{"compound": "α-Ti", "space_group": "P63/mmc", "method": "PET-OMAD-S (machine-learned potential)", "remark": "without LO-TO splitting", "highest zone-center phonon [cm-1]": 225}
{"compound": "BaO8Sc2Si2", "space_group": "P-3c1", "method": "rigid-ion Morse (force field)", "remark": "doubtful: it relaxed to a cell whose proportions differ from the given one's by over 8%; without LO-TO splitting", "highest zone-center phonon [cm-1]": 1014}
{"compound": "LiBO2", "space_group": "I-42d", "system": "-0.5% uniaxial strain along [001]", "method": "DFT (PBEsol)", "remark": "without LO-TO splitting", "highest zone-center phonon [cm-1]": 958}
{"compound": "4H-SiC", "space_group": "P63mc", "system": "+2% uniaxial strain along [11-20]", "method": "DFT (PBEsol)", "remark": "without LO-TO splitting", "highest zone-center phonon [cm-1]": 901, "expt.": "unstrained SiC (3-layer polytype, F-43m): highest zone-centre phonon = 795 cm⁻¹ (Raman)"}
{"compound": "SnMoS4", "space_group": "P-6m2", "method": "PET-MAD-S 1.6+D3(BJ) (machine-learned potential)", "remark": "without LO-TO splitting", "highest zone-center phonon [cm-1]": 412}
{"compound": "InGa2PAs2", "space_group": "P3m1", "system": "+2% uniaxial strain along [11-20]", "method": "PET-OMat-S (machine-learned potential)", "remark": "without LO-TO splitting", "highest zone-center phonon [cm-1]": 311}
{"compound": "LiSbSe2", "system": "sheet, -1% biaxial strain in its plane", "method": "DFT (PBEsol)", "remark": "without LO-TO splitting", "highest zone-center phonon [cm-1]": 273}
{"compound": "nickelskutterudite (NiAs3)", "space_group": "Im-3", "method": "DFT (PBEsol)", "remark": "without LO-TO splitting", "highest zone-center phonon [cm-1]": 274}
{"compound": "Pb4Se3SnTe2", "space_group": "Cm", "method": "PET-OMAD-S (machine-learned potential)", "remark": "without LO-TO splitting", "highest zone-center phonon [cm-1]": 146}
{"compound": "ordered Ge0.25Si0.75O2", "space_group": "Cmmm", "system": "under biaxial strain of +3% in the (010) plane, other dimensions fixed", "method": "PET-MAD-S 1.6 (machine-learned potential)", "remark": "without LO-TO splitting", "highest zone-center phonon [cm-1]": 864}
{"compound": "AlAs2Ga2Sb", "space_group": "P3m1", "method": "PET-OMat-S (machine-learned potential)", "remark": "without LO-TO splitting", "highest zone-center phonon [cm-1]": 320}
{"compound": "C", "space_group": "Fd-3m", "system": "+1% biaxial strain in the (111) plane, other dimensions held", "method": "DFT (PBE)", "remark": "without LO-TO splitting", "highest zone-center phonon [cm-1]": 1289, "expt.": "unstrained C (diamond, Fd-3m): highest zone-centre phonon = 1332 cm⁻¹ (single crystal, Raman)"}
{"compound": "open-framework silicon (Si24)", "method": "PET-OMAD-S (machine-learned potential)", "remark": "without LO-TO splitting", "highest zone-center phonon [cm-1]": 520, "expt.": "Si (diamond cubic, Fd-3m): highest zone-centre phonon = 520 cm⁻¹ (single crystal, micro-Raman)"}
{"compound": "Rb2Sr2Cl3I3", "space_group": "Pmmm", "method": "rev-vdW-DF2", "remark": "without LO-TO splitting", "highest zone-center phonon [cm-1]": 263}
{"compound": "Li2TaSbO6", "space_group": "R3", "method": "SevenNet-0 (machine-learned potential)", "remark": "without LO-TO splitting", "highest zone-center phonon [cm-1]": 813}
{"compound": "α-PbO2-type tin dioxide", "space_group": "Pbcn", "method": "DFT (PBEsol)", "remark": "without LO-TO splitting", "highest zone-center phonon [cm-1]": 713, "expt.": "SnO2 (rutile, P42/mnm): highest zone-centre phonon = 777 cm⁻¹ (single crystal, B2g mode)"}